Computed values

monoclinic AsS₂ (2 1 -2) [P2₁, no. 4] | r2SCAN+rVV10 | surface energy 0.22 J/m²
Cu6TaO8 [I422], (100) surface | r²SCAN | surface energy 0.53 J/m²
monoclinic Os₂Ga₅Si (1 1 -1) [Pc, no. 7] | RPBE | adsorption energy of H by RPBE -0.70 eV | adsorption energy of S by RPBE -1.38 eV | adsorption energy of H less that of S by RPBE 0.68 eV
tetragonal Th₅Ag₂Sb [I4/mcm, no. 140] | r2SCAN+rVV10 | shear modulus 14 GPa | Young's modulus 39 GPa
monoclinic CuMgGaSe₃ (0 1 0) [Cc, no. 9], slab: large | the study of adsorption in HSE06 (starting from r2SCAN's structures) | adsorption energy of CO by HSE06 -0.47 eV
AgAlSiO4 [R3c] | HSE06 | formation energy -2.40 eV per atom
orthorhombic Hf₄SiN₂ [Cmcm, no. 63] | r²SCAN | magnetic moment 0.00 μB per atom
tetragonal NaLiGd₂Mg₂Si₂O₈F₄ [I4₁/acd, no. 142] | HSE06 | calculated least direct gap 6.46 eV
rhombohedral Li₂₀Al₄H₇F₂₅ [R3, no. 146] | r²SCAN | volume 9.4 Å³ per atom
orthorhombic zirconium dioxide [Pbca, no. 61] | HSE06 | calculated least direct gap 5.44 eV; vs measured: ZrO2 (monoclinic, P21/c): smallest direct gap 5.3 eV (electron energy loss spectroscopy)
orthorhombic lanthanum yttrium oxide | r²SCAN | formation energy -3.76 eV per atom
monoclinic Zr₈O₃N [C2/m, no. 12] | r²SCAN | volume 16.2 Å³ per atom